Calculated properties

compound & space group & theory & heat of formation [eV/atom] & observed \\
\hline
BaAg$_2$HfSeS$_3$ & P1 & rev-vdW-DF2 & -1.19 & - \\
PtAu$_3$ & C2/m & MACE-MPA-0 (machine-learned potential) & 0.03 & - \\
ZnThN$_2$ & Pmmn & HSE06 & -0.92 & - \\
antifluorite Na$_2$S & Fm$\bar{3}$m & vdW-DF-C09 & -1.24 & formation enthalpy -365 kJ/mol (298 K, thermochemical tables) \\
CoAlCu & I4mm & OFR2 & -0.20 & - \\
ZrPtGe & F$\bar{4}$3m & MACE-MPA-0 (machine-learned potential) & -1.00 & - \\
HfSnPtS$_6$ & P3m1 & r2SCAN+rVV10 & -0.99 & - \\
InAlSe2 & Cm & PBEsol & -0.62 & - \\
Ca$_2$IrPtN$_2$ & Pmmm & PBEsol & -0.73 & - \\
Th$_4$SiGe$_3$Se$_4$ & C2/m & MACE-MPA-0 (machine-learned potential) & -1.27 & - \\
Ba$_3$In$_2$As$_4$ & C2/m & PET-MAD-S 1.6 (machine-learned potential) & -1.06 & - \\
Ga$_4$AlAsSb$_4$ & R3m & PET-OMAD-S (machine-learned potential) & -0.14 & - \\
L12 TaCo$_3$ & - & r2SCAN & -0.08 & - \\
Y$_2$Ag$_2$Ga & Cmmm & PBEsol & -0.41 & - \\
V7Cr & P-4m2 & PBEsol & 0.05 & - \\
Er$_2$In$_2$S & R$\bar{3}$m & r2SCAN & -0.95 & - \\